## CaSrNb₂O₆ (#123)
DFT (PBEsol) results
formation energy: -2.92 eV/atom

## In₂CS (#160), -2% biaxial strain in the (0001) plane
DFT (LDA) results
energy relative to the unstrained cell: 10.27 meV/atom
mean in-plane stress, positive in tension: -4.229 GPa

## Ru₃Pt (#221)
DFT (PBEsol) results
remark: doubtful
elastic constant C12: 232.6 GPa

## MgBi₂TiO₆ (#146)
DFT (LDA) results
lattice constant a: 5.523 Å
lattice constant c: 13.64 Å
density: 8.104 g/cm³
mean distance to the nearest neighbour: 2.020 Å
shortest distance from O to its first shell of neighbours: 1.881 Å
longest distance from O to its first shell of neighbours: 2.378 Å

## Ta3Ge (Pm-3m)
DFT (PBEsol) results
density of states within about 0.2 eV of the Fermi level: 0.890 states/eV per atom

## InGaN₂ (#156), at 6 GPa
DFT (PBE) results
lowest optical phonon at the zone centre (negative if imaginary): 102.5 cm⁻¹

## Cu₄ClI₃ (#8), +1.8% shear strain between [001] and [010]
DFT (PBEsol) results
hole mass (harmonic mean over directions): 0.533 m_e
energy relative to the unstrained cell: 0.355 meV/atom
shear stress: 0.263 GPa

## SnO2 (P6222)
DFT (PBE) results
remark: doubtful: it includes the strain energy of another functional's geometry
formation energy: -1.19 eV/atom
measured: SnO2 (rutile, P42/mnm): formation enthalpy -138.8 kcal/mol

## ilmenite-type manganese metastannate, +1.5% biaxial strain in the (0001) plane
rigid-ion Morse (force field) results
volume: 12.4 Å³/atom
measured: unstrained MnSnO3 (R-3): volume 12.02 Å³/atom (diffraction)

## WMo₃O₈ (#10)
DFT (r2SCAN) results
density of states within about 0.4 eV of the Fermi level: 0.363 states/eV per atom

## AuIn (#164)
revPBE results
computed band gap: 0.00 eV
measured: AuIn (phase not stated): band gap 0 eV (a metal, no gap)

## SnGe₂Si₃N₈ (#5)
PET-OMat-S (machine-learned potential) results
elastic Debye temperature: 688.4 K

## WMoSe₄, free-standing 2D crystal
WC results
ionization energy: 5.24 eV

## Pd₂Au (#63), at 4 GPa
EAM (force field) results
volume: 15.1 Å³/atom

## CsRb₃F₂Br₂ (#139)
SevenNet-0 (machine-learned potential) results
formation energy: -2.13 eV/atom

## Zr₃TiSe₈ (#38)
DFT (PBE) results
formation energy: -1.17 eV/atom

## HfSi₅C₆ (#156)
DFT (PBE) results
mean electron effective mass: 1.29 m_e

## W₂MoO₉ (#65)
DFT (PBE) results
bulk modulus: 172 GPa

## cubic stannous telluride
rev-vdW-DF2 results
density: 6.331 g/cm³
mean distance to the nearest neighbour: 3.185 Å
lattice constant a: 6.369 Å
shortest distance from Sn to another atom: 3.185 Å
measured: density 6.445 g/cm³ (single crystal, 300 K), a = 6.325 Å (NaCl type)

## RbAu₃PI (#156), +3% shear strain between [11-20] and [0001]
DFT (PBEsol) results
energy relative to the unstrained cell: 0.897 meV/atom
shear stress: 0.309 GPa

## zinc-blende lithium iodide
SevenNet-0+D3(BJ) (machine-learned potential) results
volume: 30.8 Å³/atom
measured: LiI (Fm-3m): volume 27.00 Å³/atom (diffraction)

## Ga₅P₄As (#119)
PET-OMAD-S (machine-learned potential) results
lowest optical phonon at the zone centre (negative if imaginary): 65.57 cm⁻¹

## PbSb2O6 (P-31m), +0.5% biaxial strain in the (11-20) plane
DFT (PBE) results
energy relative to the unstrained cell: 0.252 meV/atom
mean in-plane stress, positive in tension: 0.722 GPa

## rhombohedral potassium metaniobate (#160)
DFT (PBE) results
mean electron effective mass: 0.92 m_e

## Mg₃Zn₅O₈ (#156), P3m1 order with 38% unlike pairs
DFT (PBEsol) results
energy relative to the P3m1 order with 25% unlike pairs: -2.175 meV/atom

## GaAlSb₂ (#115)
DFT (LDA) results
elastic constant C33: 85.14 GPa
elastic constant C44: 40.23 GPa
Poisson's ratio (Hill average): 0.261
Vickers hardness (empirical estimate): 4.792 GPa
longitudinal speed of sound in a polycrystal: 4.448 km/s
transverse speed of sound in a polycrystal: 2.530 km/s
measured: Al0.5Ga0.5Sb (alloy, F-43m): Knoop hardness 335 kgf/mm² (polycrystal)

## Fe₂Co₃Pt₃ (#115), -1.2% uniaxial strain along [001]
DFT (PBE) results
lattice constant a: 3.760 Å
lattice constant c: 7.397 Å
density: 13.88 g/cm³
mean distance to the nearest neighbour: 2.601 Å
shortest distance from Co to its first shell of neighbours: 2.580 Å
longest distance from Co to its first shell of neighbours: 2.691 Å

## Si₂GeSn (#156), -1.5% uniaxial strain along [11-20]
DFT (LDA) results
mean transverse strain: 0.361 %

## RuCoNi₂ (#216)
LDA (VWN) results
density of states within about 0.2 eV of the Fermi level: 1.974 states/eV per atom
mean Fermi velocity: 1.382 10⁵ m/s
spin polarisation near the Fermi level: 4.06 %
largest spin moment on one atom: 1.495 μB

## KEuPd₅Ag₅ (#35)
DFT (r2SCAN) results
volume: 19.9 Å³/atom

## Li2C3 (C2/m)
PBE+D3(BJ) results
volume: 9.1 Å³/atom

## Pb₄GeSn₃ (#3), +2% uniaxial strain along [001]
DFT (LDA) results
density of states within about 0.2 eV of the Fermi level: 0.124 states/eV per atom
energy relative to the unstrained cell: 1.576 meV/atom
uniaxial stress, positive in tension: 0.811 GPa